BaAl2Sb2O7 (#155) by DFT (r2SCAN) → bulk elastic modulus 61 GPa
Zn2InGaO5 (P63/mmc) by hybrid DFT (HSE06) → theoretical minimum direct energy gap 3.06 eV [measured: band gap 3.23 eV (powder, optical gap)]
ilmenite-type CuVO3 (#148) by r2SCAN+rVV10 → enthalpy of formation -1.98 eV per atom
Pr2Ga (#62) by rev-vdW-DF2 (remark: 4f levels left out) → theoretical bandgap energy 0.00 eV
Sc3CO2 (#71) by isotropic Eliashberg theory in r2SCAN → isotropic Migdal–Eliashberg critical temperature 0.0 K
Ti4Zn2O (#227), (111) face by DFT (r2SCAN) → E_surf 1.90 J/m2
GdNi3 (#166) by DFT (r2SCAN) → volumetric mass density 9.70 g/cm³, formation energy ΔEcp relative to the most competing phases -4 meV/atom, E_coh 4.82 eV per atom, N(EF) 0.73 per eV per atom
Y3Au3Sb4 (I-43d) by r2SCAN+rVV10 → atomic volume 24.0 Å³/atom [measured: volume 23.66 Å³/atom (diffraction)]
AgCd2GaS4 (Cm), (31-3) surface by DFT (r2SCAN) → E_surf 0.40 J/m2
Y3TaO7 (#20) by DFT (r2SCAN) → ion-clamped dielectric constant 4.19, lowest Γ-point optical vibrational wavenumber 86 1/cm, maximum zone-center phonon frequency with LO-TO splitting 894 1/cm, mean infrared-active phonon frequency 201 1/cm
InGeSe (#166) by r2SCAN+rVV10 → Debye-averaged speed of sound 2.09 km s⁻¹, maximum speed of sound in any direction 4.08 km s⁻¹, speed of the slowest acoustic mode in its slowest direction 1.51 km s⁻¹, Zac (polycrystalline) 18.3 MRayl, Cahill minimum thermal conductivity κ_min at 300 K 0.43 W m-1 K-1
Zn3In2S6 (P3m1) by r2SCAN+rVV10 → magnetization M 0.00 μB per atom
BeCdSi2As4 (#82) by r2SCANh → theoretical minimum direct energy gap 1.97 eV, theoretical electronic band gap Eg with SOC included 1.83 eV, volumetric mass density 4.66 g/cm³, formation energy ΔEcp relative to the most competing phases 44 meV/atom
PdSbTe (P213) by r2SCAN+rVV10 → volumetric mass density 8.28 g/cm³, formation energy ΔEcp relative to the most competing phases -34 meV/atom, E_coh 3.61 eV per atom, N(EF) 0.44 per eV per atom
Th4Ni2C5 (Pmmm), (112) surface, no spin by DFT (r2SCAN) → work function Φ 2.67 eV
ZrZn2Ge2 (#164) by r2SCAN+rVV10 → atomic volume 18.2 Å³/atom